Calculated properties

compound	symmetry	case	experiment	method	remark	result
Mn3O4	I41/amd	-	formation enthalpy -1380 kJ/mol (298 K)	PET-OMATPES (a learned potential that was trained on r2SCAN), at its own relaxed structure and not DFT's	-	formation energy -2.1 eV/atom
K3NaSn3Se8	P4/nbm	on the r2SCAN+rVV10 structure	-	G0W0 from r2SCAN, plus r2SCAN's shift by spin-orbit coupling	-	computed minimum direct band gap 2.87 eV
hcp Lu	-	-	a = 3.505, c = 5.549 Å (α, hP2, 298 K)	rev-vdW-DF2	-	cell parameter a 3.465 Å; lattice constant c 5.384 Å
antifluorite Na2Se	Fm-3m	on the r2SCAN+rVV10 structure	-	QSGW	-	computed Eg 5.1 eV
Li₃N	#191	r2SCAN-optimized structure	-	HLE17	-	computed minimum direct band gap 1.91 eV
orthorhombic Cr₇C₃	-	-	a = 4.526, b = 7.01, c = 12.142 Å (diffraction, on the paper's own axes)	optB86b-vdW	-	cell parameter a 4.475 Å; unit-cell parameter b 6.881 Å; lattice constant c 12.006 Å
PrAlO₃	#167	-	-	HSE06+D3	4f levels left out	computed Eg 5.5 eV
KZn4(BO3)3	P2/c	-	-	DFT-HSE06	-	computed minimum direct band gap 4.74 eV
Cs₂HgSe₂	#55	-	optical gap 2.9 eV (powder, diffuse reflectance onset)	revTPSS	-	computed minimum direct band gap 2.14 eV
Cr₂GeC MAX phase	#194	-	-	DFT (LDA)	-	magnetic moment per atom 0.0 Bohr magnetons per atom
Cs₂CO₃	#14	-	-	vdW-DF3-opt2	-	computed minimum direct band gap 3.42 eV
Na2MnGe2Se6	I4/mcm	-	volume 26.19 Å³/atom (153 K, diffraction)	vdW-DF2	-	cell volume per atom 29 Å^3/atom